We ran LAK on CoFe3 (P4/mmm) (+1.5% biaxial strain in the (001) plane) and found that its magnetization M is 2.46 μB per atom. In the lab, unstrained CoFe3 (phase not stated) shows a saturation moment per atom of 2.5 μB (approximate peak value of Fe-Co alloys near this composition).
We ran PBE on wurtzite MnTe (P6_3mc) (at a pressure of 3 GPa) and found that its magnetization M is 2.47 μB per atom.
When NbCoAl (Amm2) is calculated with PBE, the magnetization M is 0.00 μB per atom.
We ran PBEsol on wüstite (FeO) ((001) plane strained biaxially by -1%) and found that its magnetization M is 2.00 μB per atom.
When LiMn2O3 (C2/c) ((100) plane strained biaxially by +3%) is calculated with PBEsol (remark: not the ground state), the magnetization M is 1.38 μB per atom.
We ran AM05 on HfVO4 (Cmmm) ((001) in-plane biaxial strain of +3%, no out-of-plane cell relaxation) and found that its magnetization M is 0.17 μB per atom.
When TiV2NbO8 (Cmmm) ((100) plane strained biaxially by +1.2%) is calculated with PBEsol, the magnetization M is 0.25 μB per atom.
When LuScMn4O8 (C2/m) is calculated with PBEsol (remark: not the ground state), the magnetization M is 1.27 μB per atom.
We ran PBE on Li4Fe4As3Bi (P4mm) (ε_[001] = -2.4%, uniaxial) and found that its magnetization M is 0.11 μB per atom.
When WCoGe (P-62m) (FM spin arrangement) is calculated with LDA (VWN), the magnetization M is 0.19 μB per atom.
When stannite Cu2MnSnS4 (I-42m) is calculated with RPBE, the magnetization M is 0.61 μB per atom. When it is measured, the saturation moment per atom is 0.5875 μB (in a saturating field, 1.4 K, vibrating-sample magnetometry).
When Ti2V2S7Se (Pm) is calculated with r2SCAN+rVV10, the magnetization M is 0.15 μB per atom.
When ZrCu3O4 (P2/m) (at a pressure of 1.5 GPa) is calculated with SCAN, the magnetization M is 0.13 μB per atom.
We ran PBEsol on HfTaTiO6 (Imm2) and found that its magnetization M is 0.11 μB per atom.
When AuFeTe2 (Cm) (ε_[100] = +4.5%, uniaxial) is calculated with PBEsol, the magnetization M is 0.00 μB per atom.
We ran HSE06 on Fe3TlTe3 (P63/m) (-1% uniaxial strain along [0001]) and found that its magnetization M is 1.11 μB per atom.
We ran PBE on LuNi5 (P6/mmm) and found that its magnetization M is 0.27 μB per atom.
We ran PBE+U on Sr2Mn3O5 (C2/m) and found that its magnetization M is 0.00 μB per atom.
We ran PBEsol on MnCo4Ni3 (P-4m2) ((100) plane strained biaxially by +3%) and found that its magnetization M is 1.43 μB per atom.
When MnNiO2 (I4_1/amd) is calculated with PBEsol, the magnetization M is 1.49 μB per atom.
When rocksalt NiO ((110) in-plane biaxial strain of -3%, no out-of-plane cell relaxation) is calculated with PBE, the magnetization M is 0.79 μB per atom.
We ran WC on CrNiSe2 (P-3m1) (ε_[1-100] = -0.8%, uniaxial) and found that its magnetization M is 0.56 μB per atom.
When Mn (Fmmm) is calculated with PBE, the magnetization M is 0.00 μB per atom.
When a two-dimensional (2D) nanosheet of CoPd5I2 is calculated with PBE, the magnetization M is 0.48 μB per atom.